At the DFT-r2SCAN level, corundum-type In2O3 [R-3c] (+0.75% biaxial strain in the (11-20) plane) (remark: without LO-TO splitting) shows a top zone-centre optical mode of 604 cm^-1. When unstrained In2O3 (R-3c) is measured, the highest zone-centre phonon is 590.3 cm⁻¹ (powder, room-temperature Raman scattering).

At the DFT-r2SCAN level, Sr2IrCd [Cm] (+2.25% biaxial strain in the (001) plane) (remark: without LO-TO splitting) shows a top zone-centre optical mode of 158 cm^-1.

At the r2SCAN+D4 level, SrCaS2O8 [R-3] (remark: without LO-TO splitting) shows a top zone-centre optical mode of 1182 cm^-1.

According to PET-OMat-S (machine-learned potential), Ru4CuAl5 [P4/mmm] (remark: without LO-TO splitting) has a top zone-centre optical mode of 353 cm^-1.

According to optB88-vdW, cadmium telluride (+3% shear, axes [001] and [110]) (remark: doubtful: the differences between the cells may be largely numerical noise or rounding; without LO-TO splitting) has a top zone-centre optical mode of 134 cm^-1. Experimentally, unstrained CdTe (F-43m) has a highest zone-centre phonon of 141 cm⁻¹ (Raman scattering).

According to DFT-r2SCAN, PbCd3Se2S2 [C2] (+1.5% shear strain between [001] and [010]) (remark: without LO-TO splitting) has a top zone-centre optical mode of 285 cm^-1.

At the SevenNet-l3i5 (machine-learned potential) level, kesterite-type copper zinc tin sulfide (+2% [001] uniaxial strain) (remark: without LO-TO splitting) shows a top zone-centre optical mode of 314 cm^-1. In the lab, unstrained Cu2ZnSnS4 (I-4) shows a highest zone-centre phonon of 352 cm⁻¹ (single crystal, polarised Raman scattering).

According to MACE-MPA-0 (machine-learned potential), LuZrPd2Sb2 [P-3m1] (remark: without LO-TO splitting) has a top zone-centre optical mode of 190 cm^-1.

According to MACE-MPA-0 (machine-learned potential), TiAlO3 [R-3] (cell parameters taken from TiRuO3) (remark: doubtful: it relaxed to a cell whose proportions differ from the given one's by over 8%; without LO-TO splitting) has a top zone-centre optical mode of 591 cm^-1.

At the rVV10 level, AlSnTe3 [P-31m] (-1% biaxial strain in the (0001) plane) (remark: without LO-TO splitting) shows a top zone-centre optical mode of 257 cm^-1.

At the DFT-r2SCAN level, K2Na2GeO4 [C2/m] (remark: without LO-TO splitting) shows a top zone-centre optical mode of 551 cm^-1.

According to DFT-r2SCAN, K2GeH6 [P-3m1] (cell parameters taken from K2SiH6) (remark: without LO-TO splitting) has a top zone-centre optical mode of 1731 cm^-1.

According to PET-OMat-S (machine-learned potential), c-zirconium(IV) nitride [I-43d] (remark: without LO-TO splitting) has a top zone-centre optical mode of 634 cm^-1.

According to DFT-r2SCAN, In2GaP3 [I-4m2] (biaxial ε∥ = -1.5%, (001) plane) (remark: without LO-TO splitting) has a top zone-centre optical mode of 358 cm^-1.

At the PET-OMAD-S (machine-learned potential) level, Rb2InBiI6 [R3] (at a pressure of 4 GPa) (remark: without LO-TO splitting) shows a top zone-centre optical mode of 135 cm^-1.

At the HSE12s level, Ti2Ag [I4/mmm] (remark: without LO-TO splitting) shows a top zone-centre optical mode of 315 cm^-1.

At the DFT-r2SCAN level, NiCu2Sn2 [P-6m2] (+3.6% shear, axes [1-100] and [0001]) (remark: without LO-TO splitting) shows a top zone-centre optical mode of 245 cm^-1.

At the PET-MAD-S 1.6 (machine-learned potential) level, Ta2W3Mo2 [R-3m] (remark: without LO-TO splitting) shows a top zone-centre optical mode of 217 cm^-1.

According to DFT-PBEsol, Hg5SSeTe3 [R3m] (+2% uniaxial strain along [0001], other dimensions held) (remark: without LO-TO splitting) has a top zone-centre optical mode of 234 cm^-1.

At the DFT-HSE06 level, La6InAgZn4 [I4/mmm] (remark: without LO-TO splitting) shows a top zone-centre optical mode of 132 cm^-1.

According to DFT-r2SCAN, PbSnTe2 [Pmmn] (remark: without LO-TO splitting) has a top zone-centre optical mode of 108 cm^-1. When Pb0.5Sn0.5Te (alloy, cubic rocksalt, Fm-3m) is measured, the highest zone-centre phonon is 41.13 cm⁻¹ (300 K, inelastic neutron scattering).

At the DFT-r2SCAN level, CsGaTe2 [P42/m] (remark: without LO-TO splitting) shows a top zone-centre optical mode of 237 cm^-1.

At the rVV10 level, stannous oxide [Pmn21] (+0.75% shear, axes [100] and [010]) (remark: without LO-TO splitting) shows a top zone-centre optical mode of 460 cm^-1.

According to DFT-r2SCAN, PbGe2SSeTe [I4mm] (remark: without LO-TO splitting) has a top zone-centre optical mode of 251 cm^-1.